Calculated properties

ScNi (space group Pm-3m), (221)-oriented surface, nonmagnetic calculation; GGA-PBEsol; work function φ 3.40 eV
Li2In2GeSe6 (space group Cc), (110)-oriented surface; r2SCAN+rVV10 (remark: perhaps lowered by a distortion); surface formation energy 0.43 J m-2
YCuPb (space group P63mc); r²SCAN; shear modulus G 51 GPa; Young's modulus 125 GPa
Sb8Se9S3 (space group P-1); r2SCAN+rVV10; calculated E_gap 1.15 eV
Sr2AgAl7 (space group P4mm); r²SCAN; rms electron velocity at the Fermi level 7.64 10⁵ m/s; plasma frequency ωp along a 4.77 eV; plasma frequency for light polarized along b 4.77 eV; plasma frequency along the c axis 1.35 eV
Ag3BiSe3 (space group P-31m); HSE; calculated E_gap 0.98 eV
orthorhombic nickel arsenate; r2SCAN+U; elongation of the Wulff shape 1.02; flatness of the minimum-surface-energy crystal shape 1.06; surface area fraction of the dominant form on the equilibrium crystal shape 29 %; Wulff-averaged surface energy 1.19 J m-2; formation energy at a particle size of 5 nm -1.317 eV atom⁻¹; sphericity of the equilibrium crystal shape 0.96
delafossite silver aluminate (space group R-3m), (01-12)-oriented surface; the study of adsorption in HSE06+D4 (starting from r2SCAN's structures) (remark: at this coverage); HSE06-D4 Ead of H 0.641 eV
Zr10In3Sb3 (space group P-62m); r2SCAN+rVV10; γ (most stable face and termination) 1.30 J m-2; electron work function for the energetically most favorable surface orientation and termination 4.00 eV
Sb5Se (space group Imm2), (101)-oriented surface; r²SCAN; H2O adsorption energy ΔE_ads in the molecular state from r2SCAN -0.17 eV
MnFeGa (space group Pnma), (102) surface; r²SCAN; surface formation energy 1.76 J m-2
TiVI6 (space group P-31m); r²SCAN; formation energy from the elements -0.87 eV atom⁻¹
BaCu2Te2 (space group Pnma), (210)-oriented surface; r²SCAN (remark: may be polar); surface formation energy 0.40 J m-2
ZnInAsTe (space group R3m); DD-RSH-CAM with spin-orbit coupling; calculated DD-RSH-CAM Eg(min. direct) − Eg(fundamental) 0.00 eV
YW15Ru48 (space group Fmm2); r²SCAN; magnetic moment per atom 0.00 μ_B/atom
C15 HfFe2 (space group Fd-3m), (311)-oriented surface; r²SCAN; H2O adsorption energy ΔE_ads in the molecular state from r2SCAN -1.07 eV
cesium hexafluorosilicate (space group Fm-3m); r2SCAN+rVV10 (remark: or more); valence-band DOS effective mass 50.00 m_e; mh* along the lightest direction 50.00 m_e; hole effective mass in the heaviest direction 50 m_e
B2 VRu (space group Pm-3m), (110)-oriented surface, slab: large; r²SCAN; hydrogen adsorption energy calculated with the r²SCAN functional -1.092 eV
Ca5Pb2HgBr16 (space group Cm), nonmagnetic calculation; HSEsol; atomic volume 34.5 Å^3/atom
Ti3ON (space group Imm2), (011)-oriented surface; r²SCAN; surface formation energy 2.11 J m-2
SmPd3Se4 (space group Pm-3n); r²SCAN; formation energy from the elements -0.93 eV atom⁻¹
Ti3Ru (space group Immm); r²SCAN; crystal density 6.48 g/cm³; decomposition energy ΔEd (compound minus competing phases) 4 meV/atom; cohesive energy per atom 5.52 eV atom⁻¹; N(EF) 1.02 per eV per atom
NaBC (space group P63/mmc); r2SCAN+rVV10; B0 145 GPa
hafnium germanate (space group I41/a); r2SCAN+rVV10; surface energy of the most stable (001) termination 1.447 J m-2
La3In4Ge (space group I4/mcm), (101)-oriented surface; r2SCAN+rVV10; work function φ 3.59 eV
Sb16Se21S3 (space group P-1), Na on Sb's site; the study of a defect (r2SCAN+rVV10, along one configuration coordinate); Huang-Rhys factor of the defect 85.4
Ag3PS4 (space group Pmn21); HSE; calculated Eg (direct) 2.35 eV [measured: band gap 2.43 eV (powder, diffuse reflectance)]
Hg4MnAl2Te8 (space group I-4m2); r2SCAN+rVV10; magnetic moment per atom 0.00 μ_B/atom
Fe3Co4Al (space group Im-3m), (321)-oriented surface; r²SCAN; surface formation energy 2.89 J m-2
Ni3In7 (space group Im-3m); r²SCAN; atomic volume 19.4 Å^3/atom
MnP-type nickel monosilicide; GGA-PBEsol; magnetic moment per atom 0.00 μ_B/atom
Ag2HgSiSe3S (space group Cm); HSE; calculated E_gap 1.22 eV